According to r2SCAN, anti-CdCl2-type Cs2O (R-3m) (+2.4% biaxial strain in the (0001) plane) (remark: doubtful: two programs disagree under PBEsol) has a lattice constant c of 19.64 Å and a strain normal to the (0001) plane of -3.171 %. Experiment gives unstrained Cs2O (anti-CdCl2 type, R-3m) a = 4.256, c = 18.99 Å (single crystal, single-crystal X-ray diffraction).
According to PBEsol, Ba2ZrTiO6 (P4/mmm) (-0.5% biaxial strain in the (100) plane) has a lattice constant c of 8.100 Å, a density of 6.212 g/cm³, a mean distance to the nearest neighbour of 2.168 Å, a shortest distance from O to its first shell of neighbours of 1.931 Å, a longest distance from O to its first shell of neighbours of 2.119 Å and a strain normal to the (100) plane of 0.298 %.
At the PBEsol level, RbAgCuBr4 (P4_2/mmc) (+1% (100) biaxial strain) shows a lattice constant c of 9.543 Å, a density of 3.939 g/cm³, a mean distance to the nearest neighbour of 2.602 Å, a shortest distance from Br to its first shell of neighbours of 2.422 Å, a longest distance from Br to its first shell of neighbours of 2.625 Å and a strain normal to the (100) plane of -0.701 %.
At the PBE+D3(BJ) level, MoPtS4 (P-6m2) (under uniaxial strain of -0.8% in the [11-20] direction) shows a lattice constant c of 11.77 Å, a density of 6.510 g/cm³, a mean distance to the nearest neighbour of 2.414 Å, a shortest distance from S to its first shell of neighbours of 2.409 Å, a longest distance from S to its first shell of neighbours of 2.427 Å and a mean transverse strain of 0.257 %.
At the PBEsol level, Fe5Co4Pd (P4/m) (-0.8% uniaxial strain along [110]) shows a lattice constant c of 2.819 Å, a density of 9.026 g/cm³, a mean distance to the nearest neighbour of 2.433 Å, a shortest distance from Pd to its first shell of neighbours of 2.567 Å, a longest distance from Pd to its first shell of neighbours of 2.834 Å and a mean transverse strain of 0.359 %.
According to PBEsol, BaFe2ZrO6 (P4/mmm) (remark: doubtful) has a lattice constant c of 7.455 Å.
At the PBE level, LaYAl2O6 (I-42m) (under uniaxial strain of -1.6% in the [100] direction) shows a lattice constant c of 7.643 Å, a density of 5.890 g/cm³, a mean distance to the nearest neighbour of 2.007 Å, a shortest distance from Y to its first shell of neighbours of 2.349 Å, a longest distance from Y to its first shell of neighbours of 2.349 Å and a mean transverse strain of 0.367 %.
At the r2SCAN level, D023 hafnium trialuminide (+0.75% (100) biaxial strain) shows a lattice constant c of 17.18 Å, a density of 6.332 g/cm³, a mean distance to the nearest neighbour of 2.815 Å, a shortest distance from Al to its first shell of neighbours of 2.814 Å, a longest distance from Al to its first shell of neighbours of 3.004 Å and a strain normal to the (100) plane of -0.404 %. Experimentally, unstrained HfAl3 (I4/mmm) has a = 3.988, c = 17.157 Å (diffraction). Experimentally, unstrained HfAl3 (I4/mmm) has a density of 6.31 g/cm³ (X-ray).
According to LDA, Co4NiSi10 (R-3m) (+1.6% (10-10) biaxial strain) has a lattice constant c of 46.51 Å, a density of 5.096 g/cm³, a mean distance to the nearest neighbour of 2.281 Å, a shortest distance from Si to its first shell of neighbours of 2.267 Å, a longest distance from Si to its first shell of neighbours of 2.682 Å and a strain normal to the (10-10) plane of -1.387 %.
According to PBE, SrCaZrTiO6 (P4/n) (under uniaxial strain of -2.4% in the [110] direction) has a lattice constant c of 8.172 Å, a density of 4.766 g/cm³, a mean distance to the nearest neighbour of 2.090 Å, a shortest distance from Sr to its first shell of neighbours of 2.576 Å, a longest distance from Sr to its first shell of neighbours of 2.787 Å and a mean transverse strain of 0.490 %.
According to PBEsol, WSe3 (tungsten triselenide) (P4/nmm) (remark: doubtful) has a lattice constant c of 6.074 Å.
According to PBEsol, hexagonal gallium monophosphide (-2% (10-10) biaxial strain) has a lattice constant c of 6.189 Å, a density of 4.289 g/cm³, a mean distance to the nearest neighbour of 2.327 Å, a shortest distance from Ga to its first shell of neighbours of 2.327 Å, a longest distance from Ga to its first shell of neighbours of 2.343 Å and a strain normal to the (10-10) plane of 1.172 %. As measured, GaP (P63mc) has a = 3.839, c = 6.34 Å (nanostructure, powder X-ray diffraction). As measured, unstrained GaP (zincblende, F-43m) has a density of 4.14 g/cm³ (300 K).
At the PBE level, Cs4BiTaF12 (P-3m1) (-3% uniaxial strain along [1-100]) (remark: doubtful) shows a lattice constant c of 11.02 Å.
At the PBEsol level, tetragonal perovskite lead titanium oxide (under uniaxial strain of +2.4% in the [110] direction) (remark: doubtful) shows a lattice constant c of 4.070 Å and a mean transverse strain of -1.353 %. In the lab, unstrained PbTiO3 (tetragonal perovskite, P4mm) shows a = 3.902, c = 4.143 Å.
At the r2SCAN level, LiAuSb (P4/nmm) (-2% (100) biaxial strain) shows a lattice constant c of 6.033 Å, a density of 8.263 g/cm³, a mean distance to the nearest neighbour of 2.762 Å, a shortest distance from Li to its first shell of neighbours of 2.782 Å, a longest distance from Li to its first shell of neighbours of 3.297 Å and a strain normal to the (100) plane of 1.583 %.
According to PBEsol, Ru2Co3Au3 (P4mm) (under uniaxial strain of +2% in the [100] direction) has a lattice constant c of 7.319 Å, a density of 14.53 g/cm³, a mean distance to the nearest neighbour of 2.547 Å, a shortest distance from Co to its first shell of neighbours of 2.441 Å, a longest distance from Co to its first shell of neighbours of 2.793 Å and a mean transverse strain of -0.777 %.